K2MgH4 (I4/mmm): theory against experiment

Lattice constant a: lab: 4.036 Å (diffraction) | calculated: hybrid DFT (HSE06) 4.019 Å; DFT-PBEsol 3.99 Å
Volume: lab: 15.82 Å³/atom (diffraction) | calculated: AM05 15.72 Å³/atom; optB88-vdW 15.52 Å³/atom; DFT-PBE 15.9 Å³/atom; DFT (LDA) 14.36 Å³/atom; rev-vdW-DF2 15.42 Å³/atom; r2SCAN+rVV10 15.29 Å³/atom; BEEF-vdW 16.26 Å³/atom; DFT (r2SCAN) 15.54 Å³/atom; PET-OMat-S+D3(BJ) (machine-learned potential) 15.01 Å³/atom; PBE+D3(BJ) 15.32 Å³/atom; SevenNet-l3i5 (machine-learned potential) 15.86 Å³/atom; hybrid DFT (HSE06) 15.63 Å³/atom; DFT-PBEsol 15.26 Å³/atom; WC 15.17 Å³/atom
Lattice constant c: lab: 13.592 Å (diffraction) | calculated: hybrid DFT (HSE06) 13.55 Å; DFT-PBEsol 13.42 Å